First-principles data

TaSbO5 (Cmcm) / PBE / average electron effective mass: 0.45 mₑ
YScInN$_3$ (I4mm), +2% biaxial strain in the (100) plane / WC (remark: doubtful) / average electron effective mass: 0.28 mₑ
Cd$_4$S$_3$Se (P$\bar{4}$3m), +2% uniaxial strain along [110] / PBE / average electron effective mass: 0.10 mₑ
PbAl$_2$HfO$_6$ (Imm2) / PW91 / average electron effective mass: 1.13 mₑ
GaAlAs$_2$ (Cm) / LDA / average electron effective mass: 0.06 mₑ
Mg$_3$SbH$_3$ (Pm$\bar{3}$m) / WC / average electron effective mass: 0.23 mₑ
cubic SrTiO$_3$, at 10 GPa / rev-vdW-DF2 / average electron effective mass: 0.53 mₑ [measured: SrTiO3 (Pm-3m): electron mass = 1.5 mₑ (a cyclotron mass, at a low temperature, by quantum oscillations, on electron-doped single crystals)]
6H-SiC, -0.5% uniaxial strain along [11-20] / WC (remark: doubtful: the k-points may have missed a band edge, or a crossing of bands) / average electron effective mass: 0.50 mₑ [measured: unstrained SiC (6H, P63mc): electron mass = 0.61 m_e]